First-principles data

At the GGA-PBEsol level, orthorhombic FeCeSi2 [Cmcm] shows an average volume per atom of 16 Å³ per atom.

According to SG4, NaCl-type gallium antimonide has an average volume per atom of 23 Å³ per atom.

At the r²SCAN level, Ti3Cu2In3 [P-62m] (+0.8% biaxial strain in the (0001) plane) (remark: doubtful) shows an average volume per atom of 17 Å³ per atom.

At the HSE06+D3(BJ) level, orthorhombic C6H4ClN3 [Fdd2] shows an average volume per atom of 12 Å³ per atom. In the lab, it shows a volume of 11.94 Å³/atom (293 K, diffraction).

At the GGA-PBEsol level, monoclinic Ga3In5Te8 [Pm] (+1.5% equibiaxial strain in (001)) shows an average volume per atom of 28 Å³ per atom.

At the SevenNet-l3i5 (machine-learned potential) level, TaSnSe2 [P63/mmc] shows an average volume per atom of 24 Å³ per atom.

At the PET-OMat-S+D3(BJ) (machine-learned potential) level, monoclinic ScSb3Se4Te2 [Cm] (uniaxially strained by -3% along [010]) shows an average volume per atom of 27 Å³ per atom.

At the GGA-PBEsol level, trigonal Al5CuIrNb [P3m1] shows an average volume per atom of 15 Å³ per atom.

According to GGA-PBEsol, trigonal HgSnS2 [P3m1] (P = 2 GPa) has an average volume per atom of 28 Å³ per atom.

According to GGA-PBEsol, monoclinic W2MnMgO8 [P2] (parallel magnetic moments) has an average volume per atom of 11 Å³ per atom.

According to SCAN, cubic lead selenide [Pm-3m] (P = 6 GPa) has an average volume per atom of 24 Å³ per atom. In experiments on PbSe (Fm-3m) at ambient pressure, the volume is 28.67 Å³/atom (298 K, diffraction).

At the PET-OMat-S (machine-learned potential) level, tetragonal AlAg4Sc5 [P4/mmm] (-0.75% equibiaxial strain in (100)) shows an average volume per atom of 20 Å³ per atom.

According to HSE, orthorhombic TaTi3C3 [Cmcm] (+0.8% equibiaxial strain in (010)) has an average volume per atom of 12 Å³ per atom.

At the rVV10 level, monoclinic TiZrSe4 [P2/m] (uniaxially strained by -3% along [010]) shows an average volume per atom of 24 Å³ per atom. In the lab, unstrained TiZrSe4 (P2/m) shows a volume of 23.13 Å³/atom (diffraction).

According to MACE-MPA-0 (machine-learned potential), Cu4SiGeTe6 [Cm] (-0.8% biaxial strain in the (100) plane) has an average volume per atom of 27 Å³ per atom.

According to GGA-PBEsol, tetragonal Al8Nb [I4/mmm] has an average volume per atom of 16 Å³ per atom.

At the r²SCAN level, CaCrRh2 [P4/mmm] (at 12 GPa) (remark: doubtful) shows an average volume per atom of 15 Å³ per atom.

According to MACE-MPA-0 (machine-learned potential), rhombohedral Rh3Ta2Y2 [R-3m] has an average volume per atom of 21 Å³ per atom.

According to PET-OMat-S (machine-learned potential), CrPd2Rh [P4/mmm] has an average volume per atom of 14 Å³ per atom.

At the GGA-PBEsol level, monoclinic YLa7O12 [Pm] (-0.8% equibiaxial strain in (001)) shows an average volume per atom of 15 Å³ per atom.

At the GGA-PBEsol level, RbKNb2O6 [Amm2] shows an average volume per atom of 13 Å³ per atom.

At the PET-MAD-S 1.6+D3(BJ) (machine-learned potential) level, monoclinic C22H14N2 [P2_1/c] (P = 1.5 GPa) shows an average volume per atom of 8 Å³ per atom. Experiment gives C22H14N2 (P21/c) at ambient pressure a volume of 9.59 Å³/atom (293 K, diffraction).

At the r²SCAN level, tetragonal MoKCs2BrCl5 [I4mm] shows an average volume per atom of 33 Å³ per atom.

At the r²SCAN+rVV10 level, monoclinic CdSn2O3 [P2_1/m] (remark: doubtful: two programs disagree under rev-vdW-DF2) shows an average volume per atom of 17 Å³ per atom.